First-principles data

At the PBEsol level, Fe3Al2Si3 (space group No. 2) shows a G-modulus of 125 GPa and a tensile modulus of 307 GPa. Measurements on Fe3Al2Si3 (P-1) find a shear modulus of 102 GPa (polycrystal, 98% dense, ultrasonic sound velocities) and a Young's modulus of 249 GPa (polycrystal, 98% dense, ultrasonic sound velocities).
According to r2SCAN, GdCoSi (space group No. 129) has a G-modulus of 64 GPa and a tensile modulus of 156 GPa.
At the r2SCAN level, Ti5Te4 (space group No. 87) shows a G-modulus of 28 GPa and a tensile modulus of 69 GPa.
According to r2SCAN+rVV10, AuGeAs (space group No. 5) has a G-modulus of 40 GPa and a tensile modulus of 102 GPa.
At the PBEsol level, Ti3MoGa2 (space group No. 164) shows a G-modulus of 75 GPa and a tensile modulus of 195 GPa.
At the r2SCAN level, Ba6CeO8 (space group No. 225) shows a G-modulus of 37 GPa and a tensile modulus of 96 GPa.
At the r2SCAN level, ScTaGe (space group I4/mmm) shows a G-modulus of 48 GPa and a tensile modulus of 128 GPa.
According to r2SCAN, HfGeO4 (hafnium germanate) (space group No. 141) has a G-modulus of 95 GPa and a tensile modulus of 251 GPa.
At the r2SCAN+rVV10 level, La4RuAg (space group No. 216) shows a G-modulus of 10 GPa and a tensile modulus of 28 GPa.
According to r2SCAN, KCaFe4P4 (space group No. 123) has a G-modulus of 42 GPa and a tensile modulus of 100 GPa.
According to r2SCAN, TiRhZn (space group No. 164) has a G-modulus of 65 GPa and a tensile modulus of 173 GPa.
At the r2SCAN level, PbMgCdO4 (space group No. 74) shows a G-modulus of 45 GPa and a tensile modulus of 121 GPa.
At the r2SCAN level, Sc3MgAg4 (space group No. 166) shows a G-modulus of 37 GPa and a tensile modulus of 97 GPa.
At the PBEsol level, ordered Hf0.8Zr0.2C (space group No. 87) shows a G-modulus of 186 GPa and a tensile modulus of 445 GPa.
At the r2SCAN level, MgTi4N5 (space group No. 71) shows a G-modulus of 201 GPa and a tensile modulus of 483 GPa.
At the r2SCAN+rVV10 level, TaFe2B2 (space group No. 139) shows a G-modulus of 159 GPa and a tensile modulus of 399 GPa.
According to r2SCAN, NaCaBi2 (space group No. 123) has a G-modulus of 17 GPa and a tensile modulus of 44 GPa.
At the r2SCAN level, CaLaFeCrO6 (space group No. 7) shows a G-modulus of 89 GPa and a tensile modulus of 229 GPa.
According to r2SCAN, Ag2MgGaF7 weberite has a G-modulus of 31 GPa and a tensile modulus of 82 GPa.
At the r2SCAN level, Cu2As2O7 (copper pyroarsenate) (space group No. 15) shows a G-modulus of 38 GPa and a tensile modulus of 97 GPa.
According to r2SCAN, Li17RhTa18O36 (space group No. 164) has a G-modulus of 108 GPa and a tensile modulus of 268 GPa.
According to r2SCAN, Ta6MnAl6 (space group R-3m) has a G-modulus of 115 GPa and a tensile modulus of 283 GPa.
At the r2SCAN+rVV10 level, Mg2InSbN4 (space group No. 31) shows a G-modulus of 64 GPa and a tensile modulus of 165 GPa.
According to PBEsol, BaAl4 (space group No. 139) has a G-modulus of 36 GPa and a tensile modulus of 88 GPa.